monoclinic CsCu2VTe4 (C2) / r2SCAN+rVV10 / volume: 30.5 Å³ per atom
orthorhombic Li2NiOsIr4 (Pmm2) / DFT-r2SCAN / volume: 13.2 Å³ per atom
SiSF8 (Cmm2) / HSE06+D3 / volume: 16.5 Å³ per atom
InSiSe (R-3m) / DFT-r2SCAN / volume: 27.1 Å³ per atom
monoclinic Rb2GaAlSn4 (P21) / DFT-r2SCAN / volume: 30.6 Å³ per atom
tetragonal AgCuHgGeTe4 (I-4) / r2SCAN+rVV10 / volume: 29.8 Å³ per atom
tetragonal copper(I) aluminate (I-4m2) / r2SCAN+U / volume: 12.5 Å³ per atom [measured: CuAlO2 (R-3m): volume = 10.04 Å³/atom (diffraction)]
monoclinic Cs4Hg3ZnIn2Ga2Te12 (C2/c) / DFT-r2SCAN / volume: 39.6 Å³ per atom
tetragonal LiGaGeSe4 (I-4) / r2SCAN+rVV10 / volume: 24.2 Å³ per atom
SrTa2N4 (P63) / DFT-HSE06 / volume: 17.4 Å³ per atom
trigonal CdGe2Se2 (P-3m1) / r2SCAN+rVV10 / volume: 24.8 Å³ per atom
α-molybdic oxide / r2SCAN+rVV10 / volume: 12.4 Å³ per atom [measured: volume = 12.69 Å³/atom (diffraction)]
trigonal KHf2Ni2Bi2Sb (P3m1) / DFT-r2SCAN / volume: 24.8 Å³ per atom
trigonal Mg2ThSiN4 (P3121) / DFT-r2SCAN / volume: 12.9 Å³ per atom
Ca2Mg2(CN2)N2 (R-3m) / DFT-HSE06 / volume: 13.5 Å³ per atom
chalcopyrite ZnSnN2 (I-42d) / DFT-r2SCAN / volume: 13.5 Å³ per atom